Calculated properties

trigonal RuCo₂Si₆ (space group P3̄m1, #164); revPBE; calculated band gap: 0.00 eV
Co2PAs (space group P-6m2); r2SCAN; calculated band gap: 0.00 eV
chalcopyrite MgSiN2 (space group I-42d); HSE06@PBE; calculated band gap: 4.76 eV; vs lab value: MgSiN2 (wurtzite-type superstructure, orthorhombic, Pna21): band gap = 5.6 eV (powder, X-ray absorption and emission spectroscopy)
monoclinic Tl₂Y₂S₃O (space group Pm, #6), -2% isotropic strain within the (001) plane; HSE06@PBE; calculated band gap: 1.82 eV
orthorhombic GaAl₂N₃ (space group Immm, #71); PBE+D3(BJ); calculated band gap: 2.47 eV; vs lab value: GaAl2N3 (alloy, P63mc): band gap = 4.87 eV (film, optical transmittance and reflectance)
CdHgZnTe3 (space group Imm2); LDA; calculated band gap: 0.22 eV
orthorhombic ordered CsCl₀.₇₅Br₀.₂₅ (space group Pmmm, #47); HSE06@PBE; calculated band gap: 5.98 eV
2H-WSe₂ (space group P6₃/mmc, #194), [11̄00]–[0001] shear strain: +1.5%; B3PW91; calculated band gap: 1.79 eV; vs lab value: unstrained WSe2 (layer-type, P63/mmc): band gap = 1.2 eV
rhombohedral Li₂SbVO₆ (space group R3̄, #148); PBE; calculated band gap: 1.73 eV
orthorhombic ordered Ta₀.₅Nb₀.₅As₀.₂₅P₀.₇₅ (space group Pmm2, #25), +2.4% uniaxial deformation along [100]; LDA (VWN); calculated band gap: 0.00 eV
corundum-type Ga₂O₃, +1.5% isotropic strain within the (0001) plane; WC; calculated band gap: 2.41 eV; vs lab value: unstrained Ga2O3 (α, corundum, R-3c): band gap = 5.1 eV
cubic ordered Sr₀.₂₅Ca₀.₇₅F₂ (space group Pm3̄m, #221), +1% uniaxial deformation along [111]; PBEsol; calculated band gap: 6.97 eV
Pb3SnTe4 (space group P4/mmm), -1.2% biaxial strain in the (001) plane; AM05; calculated band gap: 0.30 eV
trigonal ordered WS₀.₅Se₁.₅ (space group P3m1, #156); rev-vdW-DF2; calculated band gap: 0.91 eV
alpha-Si₃N₄ (space group P31c, #159), +3% (112̄0) biaxial strain, out-of-plane dimension fixed; GFN1-xTB (tight binding); calculated band gap: 4.53 eV; vs lab value: unstrained Si3N4 (P31c): optical gap = 5.6 eV (powder, diffuse reflectance edge)
zinc-blende Si₀.₅Ge₀.₅; MS2; calculated band gap: 0.96 eV; vs lab value: Si0.5Ge0.5 (alloy, amorphous): optical gap = 1.45 eV (film, hydrogenated a-Si,Ge:H, about 50 at.% Ge, glow discharge, Tauc plot)
orthorhombic Ga₂OTeI₂ (space group Pmm2, #25); LDA+U; calculated band gap: 0.00 eV
Na3NbO8 (space group I-42m), -1% biaxial strain in the (001) plane; HSE06@PBE; calculated band gap: 5.15 eV
orthorhombic ZrSi₃O₈ (space group C222, #21); HSE06; calculated band gap: 6.00 eV
hexagonal TaVN₂ (space group P6̄, #174), +1% isotropic strain within the (0001) plane; vdW-DF-cx; calculated band gap: 0.00 eV
tetragonal Rb₂CsScF₆ (space group I4/m, #87); HSE06; calculated band gap: 8.07 eV
tetragonal AlPO₄ (space group I4̄, #82); GW (G₀W₀@PBE); calculated band gap: 9.06 eV; vs lab value: AlPO4 (phase not stated): optical gap = 8.1 eV
B3N2As (space group Imm2); rev-vdW-DF2; calculated band gap: 0.19 eV
InGa3Se4 (space group P3m1); HSE06; calculated band gap: 1.21 eV